Computed values

Q: What does r2SCAN+rVV10 give for GaAlNP [P3m1]?
A: The mean atomic volume is 15 Å^3/atom.

As measured, Na3Sb (P63/mmc) at ambient pressure has a volume of 29.48 Å³/atom (diffraction).
Q: What does r2SCAN meta-GGA give for hexagonal trisodium antimonide (at 8 GPa)?
A: The mean atomic volume is 23 Å^3/atom.

In the lab, WC (P-6m2) shows a volume of 10.38 Å³/atom (300 K, diffraction).
Q: What does DFT (PBEsol) give for hexagonal WC [P-6m2]?
A: The mean atomic volume is 10 Å^3/atom.

Q: What does GFN1-xTB (tight binding) give for Si2CGe [P3m1]?
A: The mean atomic volume is 17 Å^3/atom.

Task: estimate the rVV10 result for trigonal C1 Ge2 Se1 Te5 [P3m1].
Answer: mean atomic volume 27 Å^3/atom

Q: What does DFT-LDA give for trigonal Ga1 In1 Sb2 [P3m1] ((10-10) in-plane biaxial strain of -2%)?
A: The mean atomic volume is 30 Å^3/atom.

Task: estimate the SevenNet-l3i5 (machine-learned potential) result for BaSrHf2O6 [Fm-3m].
Answer: mean atomic volume 15 Å^3/atom

Measurements on NbN (Fm-3m) find a volume of 10.57 Å³/atom (diffraction).
Task: estimate the DFT (PBE) result for NbN [Fm-3m].
Answer: mean atomic volume 11 Å^3/atom

Task: estimate the RPBE result for TiTaO4 [P-4m2] (at 4 GPa).
Answer: mean atomic volume 11 Å^3/atom

Task: estimate the DFT (PBE) result for chalcopyrite LiGaTe2 [I-42d].
Answer: mean atomic volume 31 Å^3/atom

Task: estimate the DFT (PBE) result for BaIn4 [I4/mmm].
Answer: mean atomic volume 32 Å^3/atom

Task: estimate the DFT (PBE) result for hexagonal N8 Pb3 Si3 [P-6].
Answer: mean atomic volume 14 Å^3/atom

Q: What does DFT (PBEsol) give for LaLuS3 [C2/m]?
A: The mean atomic volume is 24 Å^3/atom.

When NiAl (Pm-3m) is measured, the volume is 11.96 Å³/atom (diffraction).
Task: estimate the rev-vdW-DF2 result for B2 nickel monoaluminide.
Answer: mean atomic volume 12 Å^3/atom

Measurements on BaTiO3 (Pm-3m) at ambient pressure find a volume of 13.14 Å³/atom (298 K, diffraction).
Task: estimate the PET-MAD-S 1.6 (machine-learned potential) result for cubic perovskite barium metatitanate (at 4 GPa).
Answer: mean atomic volume 12 Å^3/atom

Q: What does PET-OMat-S (machine-learned potential) give for monoclinic As2 Nb3 P2 Ta1 [Cm] ([010] axis strained uniaxially by -0.8%)?
A: The mean atomic volume is 17 Å^3/atom.